Zn<sub>2</sub>SeTe in P3m1 was studied in Stillinger-Weber (force field), where its shear modulus (Hill average) equals 32.70 GPa, its Young's modulus (Hill average) equals 86.09 GPa, its elastic constant C11 equals 132.2 GPa, its elastic constant C12 equals 63.22 GPa, its elastic constant C13 equals 49.12 GPa and its elastic constant C33 equals 118.7 GPa.
Within PBEsol, Li<sub>2</sub>NiH<sub>4</sub> in I4/mmm is found to have a bulk modulus of 35 GPa.
CsNa2CuTe2 in P4mm was studied in r2SCAN, where its volume equals 37.5 Å³/atom.
MgB2Ge2 in Pnnm was studied in PBE (remark: doubtful: it includes the strain energy of another functional's geometry), where its energy of formation equals 0.32 eV/atom.
NaAuTe in P6<sub>3</sub>/mmc was studied in PET-OMat-S (machine-learned potential), where its energy of formation equals -0.54 eV/atom.
GaAlBi<sub>2</sub> in P-4m2 (-1% strain applied along the [001] axis) was studied in PBE (remark: doubtful; without LO-TO splitting), where its top optical phonon equals 272 cm-1.
Within PBEsol, ScIn<sub>3</sub>O<sub>6</sub> in R3 (under biaxial strain of +1.5% in the (0001) plane) is found to have a lattice constant a of 5.546 Å, a lattice constant c of 14.28 Å, a density of 6.359 g/cm³, a mean distance to the nearest neighbour of 2.120 Å, a shortest distance from In to its first shell of neighbours of 2.143 Å and a longest distance from In to its first shell of neighbours of 2.284 Å.
Al<sub>2</sub>WHfN<sub>4</sub> in P3m1 (lattice parameters set to Cr<sub>2</sub>WHfN<sub>4</sub> values) was studied in PBE, where its density of states within about 0.4 eV of the Fermi level equals 0.218 states/eV per atom.
Zr<sub>3</sub>TiO<sub>8</sub> in I-42m was studied in PBE (remark: doubtful), where its mean electron mass equals 2.77 m_e.
Within PBEsol, α-quartz SiO2 in P3221 is found to have a shear modulus (Hill average) of 39.33 GPa, a Young's modulus (Hill average) of 83.37 GPa and an energy relative to the C2221 structure of -0.65 meV/atom. As measured, it has a shear modulus of 29.47 GPa (quartz, single crystal, AT-cut plate, thickness-shear mode) and a Young's modulus of 95.6 GPa (single crystal, Hill average of measured single-crystal constants).
K2AgGaH6 in Fm-3m was studied in PBEsol, where its volume equals 11.6 Å³/atom.
MgZnO<sub>2</sub> in P4/mmm (under biaxial strain of +1.5% in the (001) plane) was studied in PBEsol (remark: without LO-TO splitting), where its top optical phonon equals 517 cm-1.
ZrTa<sub>2</sub>C<sub>3</sub> in P2/m was studied in r2SCAN, where its energy of formation equals -0.87 eV/atom.
LaLuTa<sub>2</sub>O<sub>8</sub> in C2 (under biaxial strain of -1% in the (001) plane) was studied in PBE, where its longest distance from O to its first shell of neighbours equals 1.973 Å and its strain normal to the (001) plane equals 0.933 %.
Within Stillinger-Weber (force field), CdZnSeTe in Pm is found to have a volume of 28.0 Å³/atom.
Ti4CN3 in C2/m (-0.8% uniaxial strain along [100]) was studied in PBEsol, where its volume equals 9.4 Å³/atom.